Al8Au4CaSi (space group P4mm), gold-site silver (Ag_Au) (site 4 of 4), substitution level 1/8 | AM05 (remark: doubtful) | density of states within about 0.4 eV of the Fermi level: 0.275 states/eV per atom
In3AgRh2Y3 (space group P-62m) | optB88-vdW | density of states within about 0.4 eV of the Fermi level: 0.615 states/eV per atom
AlRu3Nb2 (110) (space group P4/mmm), 8.8 Å slab | HSE06 (remark: doubtful) | density of states within about 0.2 eV of the Fermi level: 0.363 states/eV per atom
SrAg2GeS4 (space group Pmn21), (110) surface, 10.6 Å film | TM (remark: doubtful: it includes the strain energy of another functional's geometry) | surface energy: 0.25 J/m²
Ba5P4 (space group Cmce) | HSE06 | lattice constant a: 16.61 Å | lattice constant b: 8.375 Å | lattice constant c: 8.460 Å | density: 4.575 g/cm³ | mean distance to the nearest neighbour: 3.012 Å | shortest distance between two atoms: 2.289 Å [lab value: a = 16.521, b = 8.342, c = 8.422 Å (on the paper's own axes)]
Au3Ni8Sc (space group R3m) | r2SCAN | density of states within about 0.4 eV of the Fermi level: 1.048 states/eV per atom
InAuTi4C2 (11-20) (space group P-6m2), 7.7 Å slab | WC | work function: 3.23 eV
VPd2NiGe2 (space group P-4m2) | PBEsol | lowest optical phonon at the zone centre (negative if imaginary): 64.89 cm⁻¹
Bi2PdZr6 (space group P31m) | MS-B86bl | density of states within about 0.4 eV of the Fermi level: 0.751 states/eV per atom
Sc3PdNi2 (space group P4/mmm) | SCAN+rVV10 | density of states within about 0.2 eV of the Fermi level: 0.579 states/eV per atom
CoTa4P (space group I422), phosphorus-site carbon (C_P), substitution level 1/4 | r2SCAN+SOC | substitution energy: 2.93 eV
GdBaO3 (space group R-3c), neutral gadolinium vacancy (V_Gd), 30-atom supercell | r2SCAN | density of states within about 0.4 eV of the Fermi level: 0.437 states/eV per atom | spin polarisation near the Fermi level: 93.70 % | net spin moment of the cell: 26 μB | largest spin moment on one atom: 6.565 μB